According to PBE+D3(BJ), SrHBr (P4/nmm) has a total (electronic + ionic) dielectric constant of 9.3.
At the r²SCAN+D3(BJ) level, wurtzite AlP (P63mc) (at 1 GPa) shows a total (electronic + ionic) dielectric constant of 9.5. Experimentally, AlP (F-43m) at ambient pressure has a static permittivity of 9.8 (compilation).
According to r²SCAN, ScGaAl₂N₄ (Pm, no. 6) ((010)-plane biaxial strain: +1.5%) has a total (electronic + ionic) dielectric constant of 10.2.
At the PBEsol level, CdGeO₃ (R3̄c, no. 167) ((0001)-plane biaxial strain: -1%) (remark: doubtful) shows a total (electronic + ionic) dielectric constant of 57.7.
At the PBEsol level, ordered Mg₀.₅Zn₀.₅O (R3m, no. 160) shows a total (electronic + ionic) dielectric constant of 7.6.
At the PBEsol level, MgCdZn₂S₄ (P3m1, no. 156) (+3% uniaxial deformation along [0001]) shows a total (electronic + ionic) dielectric constant of 8.9.
At the PBE level, TiO₂ (Fd3̄m, no. 227) ((001)-plane biaxial strain: +3%) shows a total (electronic + ionic) dielectric constant of 7.9. Experiment gives unstrained TiO2 (tetragonal) a static permittivity of 100 (at 1 MHz).
According to PBEsol, hexagonal GeO₂ has a total (electronic + ionic) dielectric constant of 6.4. In the lab, GeO2 (phase not stated) shows a static permittivity of 7.44 (in the basal plane, 298 K, infrared).
At the PBE level, In₂GaAlO₆ (P6̄m2, no. 187) (biaxially strained by -4.5% in the (0001) plane, cell otherwise fixed) shows a total (electronic + ionic) dielectric constant of 10.3.
According to PBE, ordered Hf₀.₇₅Zr₀.₂₅O₂ (P4̄3m, no. 215) has a total (electronic + ionic) dielectric constant of 37.8.
At the r²SCAN level, rock-salt CsF (Fm-3m) shows a total (electronic + ionic) dielectric constant of 8.4. Measurements on it find a static permittivity of 8.08 (290 K).
At the PBEsol level, GaAl₂N₃ (Cmc2₁, no. 36) ((001)-plane biaxial strain: -2.4%) shows a total (electronic + ionic) dielectric constant of 8.8.
According to PBE, sapphire (Al₂O₃) ((0001)-plane biaxial strain: -3.6%) has a total (electronic + ionic) dielectric constant of 9.5. Experiment gives unstrained Al2O3 (α, R-3c) a static permittivity of 9.6 (298 K, 99% alumina ceramic).
At the AM05 level, cubic SrF2 (Fm-3m) shows a total (electronic + ionic) dielectric constant of 7.6. In experiments on it, the static permittivity is 6.46 (at 300 K, by the method of substitution, on single crystals).
At the PBE level, TiSiO4 (Pnc2) shows a total (electronic + ionic) dielectric constant of 29.3. When Ti0.5Si0.5O2 (alloy) is measured, the static permittivity is 23 (sol-gel film calcined at 600 C, 0.5 kHz to 13 MHz, approximate).
According to PBEsol, witherite (BaCO₃) has a total (electronic + ionic) dielectric constant of 8.0. Measurements on it find a static permittivity of 8.53 (witherite, at 1 MHz).
According to PBE, 4H-ZnS (P63mc) (started as P63mc (form 1)) has a total (electronic + ionic) dielectric constant of 9.3. Measurements on ZnS (phase not stated) find a static permittivity of 8.37 (single crystal).
According to r²SCAN, cubic BAs (F4̄3m, no. 216) has a total (electronic + ionic) dielectric constant of 9.4.
At the PBE+D3(BJ) level, AlCl3 (C2/m) shows a total (electronic + ionic) dielectric constant of 5.6.
At the PBE level, cubic CdS (F4̄3m, no. 216) ((111)-plane biaxial strain: +1.5%) (remark: doubtful) shows a total (electronic + ionic) dielectric constant of 10.8. In the lab, unstrained CdS (P63mc) shows a static permittivity of 9.53 (single crystal, SAW substrate).
At the PBEsol level, Be₄TeO₇ (F4̄3m, no. 216) shows a total (electronic + ionic) dielectric constant of 7.4.
According to PBEsol, GeC (P3m1, no. 156) ((0001)-plane biaxial strain: -3%) has a total (electronic + ionic) dielectric constant of 10.7.
At the PBEsol level, CdZnSc₄O₈ (F4̄3m, no. 216) (constrained to the CdZnIn₄O₈ lattice) shows a total (electronic + ionic) dielectric constant of 22.2.
At the PBE level, NaLuO₂ (I4₁/amd, no. 141) (biaxially strained by +2.25% in the (001) plane, cell otherwise fixed) shows a total (electronic + ionic) dielectric constant of 31.4.
According to LDA, BaCaF₂Cl₂ (P4mm, no. 99) (-1.6% uniaxial deformation along [001]) has a total (electronic + ionic) dielectric constant of 10.9.
According to PBEsol, Mg2CdZnO4 (Pm) (+1.6% biaxial strain in the (001) plane) (remark: doubtful) has a total (electronic + ionic) dielectric constant of 8.3.
According to PBEsol, Al₃PAsSb (P3m1, no. 156) (remark: doubtful) has a total (electronic + ionic) dielectric constant of 12.1.
According to PBEsol, Cu₃TaSe₄ (P4̄3m, no. 215) has a total (electronic + ionic) dielectric constant of 7.7.
According to LDA, NaCl-type BaS has a total (electronic + ionic) dielectric constant of 14.1. Experiment gives it a static permittivity of 11.3.
At the PBEsol level, InGa₂P₃ (I4̄m2, no. 119) (-2.4% uniaxial deformation along [100]) (remark: doubtful) shows a total (electronic + ionic) dielectric constant of 13.2.
According to PBEsol, ZrGeO₄ (I4̄m2, no. 119) (at 2 GPa) has a total (electronic + ionic) dielectric constant of 12.8.
According to PBE, calcite CaCO₃ has a total (electronic + ionic) dielectric constant of 8.5. When CaCO3 (R-3c) is measured, the static permittivity is 8 (calcite, 300 K).